First-principles data

With LAK, we obtain for YMn2B6 (space group Immm) an average DOS within approximately ±0.2 eV of the Fermi level of 0.289 states/eV per atom, a DOS spin polarization near E_F of -9.16 % and a maximum local spin moment of 2.269 μ_B.
With optPBE-vdW, we obtain for Ta4C3P (space group R-3m, #166) a formation energy per atom of -0.63 eV/atom.
With rev-vdW-DF2, we obtain for GeBiSbSe4 (space group Pm, #6) (Pm site ordering, fraction of unlike pairs = 56%) an E − E(Pm order, 67% unlike pairs) of -1.049 meV per atom.
Calculations on Ba2RuPbS6 (space group P4/mmm, #123) (external pressure of 1 GPa) with HSE06 yield an average DOS within approximately ±0.2 eV of the Fermi level of 0.165 states/eV per atom and a maximum local spin moment of 2.158 μ_B.
With LDA (VWN), we obtain for Ag6Cu (space group R-3, #148) a theoretical electronic band gap of 0.00 eV.
Calculations on a sheet of SnS2 (+2.4% biaxial strain in its plane) with GGA-PBEsol (remark: without LO-TO splitting) yield an ω_max(Γ) of 339 1/cm.
With GFN1-xTB (tight binding), we obtain for ZnCu7 (space group Fm-3m) a bulk modulus of 62 GPa.
With HSE06, we obtain for MgSb2O6 (space group P-31m, #162) a theoretical minimum direct band gap of 4.340 eV, a G_Hill of 68.89 GPa, a VRH Young's modulus of 175.4 GPa, a C11 of 308.4 GPa, a C12 of 133.2 GPa and a C13 of 58.32 GPa. In experiments on MgSb2O6 (P42/mnm), the optical gap is 4.3 eV (powder, optical).
Calculations on FePt2Zn (space group Pmmm, #47) (parallel spins) with AM05 yield a cell volume per atom of 13.7 Å^3/atom.
Calculations on TaPdAg (space group I4mm, #107) with rSCAN yield a theoretical electronic band gap of 0.00 eV.
Calculations on Y2MnPt3Si4 (space group P-4m2, #115) with r2SCAN+rVV10 yield a formation energy per atom of -1.01 eV/atom.
With GGA-PBEsol, we obtain for MgCd3SeTe3 (space group P3m1) a conduction-band effective mass of 0.09 m0.
With GGA-PBEsol, we obtain for Th2CrSnN2As2 (space group P-4m2, #115) a magnetic moment per atom of 0.38 μB per atom.
Calculations on Sr2ZrBiO6 (space group P21/c) with SevenNet-l3i5 (machine-learned potential) yield a formation energy per atom of -2.51 eV/atom.
Calculations on C14H24CoN2O15As4 (space group C2/c) (on the lattice of C14H24CoN2O15P4) with HSE06 (remark: doubtful: the run may have ended in a false, metastable or unconverged electronic or spin state) yield a maximum local spin moment of 0.904 μ_B.
With SevenNet-l3i5 (machine-learned potential), we obtain for ErIrSi3 (space group I4mm, #107) (+0.8% uniaxial strain parallel to [001]) a strain energy E_s of 0.298 meV per atom and an applied uniaxial stress (σ > 0 for tension) of 0.699 GPa.